Calculations on a sheet of Se<sub>4</sub>SnTi (-0.75% biaxial strain in its plane) with PW91 yield a density of states within about 0.2 eV of the Fermi energy of 0.215 states/eV per atom.
Calculations on Al<sub>3</sub>Pt<sub>2</sub> (space group P-3m1) with r2SCAN meta-GGA yield a V/N of 15.9 Å³/atom.
With DFT (PBEsol), we obtain for EuPbS<sub>2</sub> (space group R-3m) (on the lattice of YbPbS2) a net magnetic moment μ of 1.75 μB per atom.
With DFT (PBEsol), we obtain for FeLi<sub>2</sub>O<sub>3</sub> (space group C2/m) (+2% biaxial strain in the (001) plane) a net magnetic moment μ of 0.33 μB per atom.
With DFT (PBEsol), we obtain for FeLaO<sub>6</sub>PbTi (space group F-43m) (remark: doubtful) a V/N of 11.3 Å³/atom.
Calculations on MgTe<sub>4</sub>Y<sub>2</sub> (space group P-6m2) (+2% biaxial strain in the (0001) plane) with MACE-MPA-0 (machine-learned potential) yield a ΔE vs. the undeformed cell of 5.936 meV atom⁻¹ and an average in-plane stress (tensile positive) of 1.137 GPa.
Calculations on VMn5As4 (space group Cmc21) with DFT (PBE) yield a lattice parameter a of 3.486 Å, a lattice parameter b of 13.05 Å and a unit-cell parameter c of 12.80 Å.
With PW91, we obtain for galena (PbS) (space group Fm-3m) (+3% uniaxial strain along [110]) a V/N of 27.2 Å³/atom. Experiment gives unstrained PbS (Fm-3m) a volume of 25.91 Å³/atom (150 K, diffraction).
Calculations on B<sub>2</sub>Na<sub>4</sub>O<sub>5</sub> (space group C2/c) (+2% biaxial strain in the (100) plane) with DFT (PBE) yield a largest O–ligand distance in the first coordination shell of 1.448 Å and a lattice strain Δd/d<sub>0</sub> of the (100) planes of -1.530 %.
With DFT-LDA, we obtain for B<sub>4</sub>Fe<sub>5</sub>Mn<sub>2</sub>Pt (space group Pm) a theoretical band gap of 0.00 eV.
Calculations on Al<sub>5</sub>As<sub>2</sub>P<sub>3</sub> (space group Imm2) with PBE0+D4 yield a theoretical band gap of 2.71 eV.
With DFT (PBE), we obtain for cubic Na<sub>3</sub>SbSe<sub>4</sub> (space group I-43m) (+2.4% biaxial strain in the (001) plane) a ΔE vs. the undeformed cell of 2.592 meV atom⁻¹ and an average in-plane stress (tensile positive) of 0.767 GPa.
Calculations on cristobalite-like BO<sub>4</sub>P with r2SCAN meta-GGA yield an electron effective mass of 0.56 m0.
Calculations on Pb3Cu3Sb2WO14 (space group P321) with CHGNet 0.3.0 (machine-learned potential) yield a V/N of 15.5 Å³/atom.
With DFT-LDA, we obtain for Sb<sub>3</sub>ScSeTe<sub>2</sub> (space group R3m) (-3% biaxial strain in the (10-10) plane, other dimensions held) (remark: doubtful) a density of states within about 0.2 eV of the Fermi energy of 0.149 states/eV per atom.
Calculations on S<sub>2</sub>V (space group P-3m1) with PBE+D3(BJ) yield a calculated density of 3.985 g/cm3, a mean nearest-neighbour distance of 2.332 Å, a lattice parameter a of 3.140 Å, a unit-cell parameter c of 5.614 Å and a mean bond length between the V site and its 6 nearest neighbours of 2.332 Å. Experimentally, it has a = 3.29, c = 5.66 Å (octahedral, metal-rich sample).
Calculations on CoLaO<sub>3</sub> (space group R-3c) with WC yield a net magnetic moment μ of 0.30 μB per atom. Measurements on CoLaO3 (phase not stated) find a saturation moment per atom of 0.12 μB (10 K, tensile-strained epitaxial film on LSAT(110), magnetization curve).
With optB88-vdW, we obtain for AsCd<sub>2</sub>Cl (space group R3m) a lowest q = 0 optical phonon frequency ν<sub>opt</sub> (minus sign if imaginary) of 20.76 cm-1.
With r2SCAN+rVV10, we obtain for a sheet of Pt4S4Te3Se (remark: doubtful) an electron affinity χ of 3.91 eV.
Calculations on Al<sub>4</sub>AsN<sub>3</sub> (space group P-43m) with DFT (PBE) yield a K<sub>0</sub> of 140 GPa.
With DFT-LDA, we obtain for CoO<sub>2</sub>Zn (space group R-3m) (started as R-3m) a density of states within about 0.2 eV of the Fermi energy of 0.663 states/eV per atom, a mean magnitude of the group velocity on the Fermi surface of 1.423 10⁵ m/s, a spin polarisation near the Fermi level of -96.96 % and a maximum local spin moment of 2.514 μ_B.
Calculations on InGa3P4 (space group R3m) with MS2 yield an electron effective mass of 0.16 m0.
Calculations on CaLiSn (space group P-6m2) with r2SCAN meta-GGA yield a density of states within about 0.2 eV of the Fermi energy of 0.368 states/eV per atom.
With DFT-LDA, we obtain for Na4AsI (space group I4/mmm) a formation energy per atom of -0.59 eV/atom.
Calculations on FeLaNi<sub>4</sub> (space group P-6m2) (+1.2% biaxial strain in the (11-20) plane) with DFT (PBEsol) yield a density of states within about 0.2 eV of the Fermi energy of 1.027 states/eV per atom, a spin polarisation near the Fermi level of -58.84 %, a maximum local spin moment of 2.539 μ_B, a ΔE vs. the undeformed cell of 2.948 meV atom⁻¹ and an average in-plane stress (tensile positive) of 2.902 GPa. Experiment gives unstrained FeLaNi4 (alloy, P6/mmm) an ordered moment of 2.11 μB (for Fe, 20 K, neutron powder diffraction).
With DFT (PBE), we obtain for KMnSe<sub>2</sub> (space group C2/c) (remark: doubtful: it includes the strain energy of another functional's geometry) a formation energy per atom of -0.80 eV/atom.
With GFN1-xTB (tight binding), we obtain for CGe<sub>4</sub>Si<sub>3</sub>Sn<sub>2</sub> (space group R3m) (+1.5% biaxial strain in the (0001) plane) a ΔE vs. the undeformed cell of 4.561 meV atom⁻¹ and an average in-plane stress (tensile positive) of 2.056 GPa.
With GFN1-xTB (tight binding), we obtain for CSi<sub>4</sub> (space group Cm) (-0.5% biaxial strain in the (0001) plane) a density of states within about 0.2 eV of the Fermi energy of 0.068 states/eV per atom, a ΔE vs. the undeformed cell of 0.600 meV atom⁻¹ and an average in-plane stress (tensile positive) of -1.023 GPa.
Calculations on SiSn (space group Pm-3m) with DFT (PBEsol) yield a density of states within about 0.2 eV of the Fermi energy of 0.517 states/eV per atom, a mean magnitude of the group velocity on the Fermi surface of 14.73 10⁵ m/s and a relative energy vs. the I-4m2 polymorph of 97.10 meV atom⁻¹.
With DFT-LDA, we obtain for S<sub>4</sub>TaW (space group P-6m2) (remark: doubtful: it includes the strain energy of another functional's geometry) a formation energy per atom of -1.10 eV/atom.
With PW91, we obtain for BaClHfSi (space group R3m) a theoretical band gap of 0.00 eV.
With r2SCAN meta-GGA, we obtain for Al<sub>2</sub>GaN<sub>3</sub> (space group Cm) (Cm order with 39% unlike pairs) (remark: doubtful: it includes the strain energy of another functional's geometry) an E − E(Cm order, 44% unlike pairs) of -0.729 meV atom⁻¹.